{"compound": "Fe3Al3Si2", "space_group": "P-1, #2", "method": "r²SCAN", "E_form [eV/atom]": -0.2}
{"compound": "KCu2PaSe4", "space_group": "Cm, #8", "method": "r²SCAN", "mean atomic volume [Å^3/atom]": 28}
{"compound": "YAlBr6", "space_group": "C2/c, #15", "method": "PBEsol ΔSCF, scaled to measurement", "estimated position of the lowest-energy 4f–5d absorption of trivalent cerium [eV]": 3.53}
{"compound": "GaRh12Sb11Se12", "space_group": "P3", "method": "r2SCAN+rVV10", "E_form [eV/atom]": -0.6}
{"compound": "SrBi2O4", "space_group": "I4/mmm, #139", "method": "r2SCAN+rVV10", "E_form [eV/atom]": -1.8}
{"compound": "BaLaAlTiO6", "space_group": "F-43m, #216", "method": "r²SCAN", "E_form [eV/atom]": -3.5}
{"compound": "Zr2O3Se", "space_group": "P4/nmm, #129", "method": "r2SCAN+rVV10", "net magnetization [μB/atom]": 0.0}
{"compound": "Al3BO6", "space_group": "Pnma, #62", "method": "r²SCAN", "G-modulus [GPa]": 149, "Young's modulus of elasticity [GPa]": 368}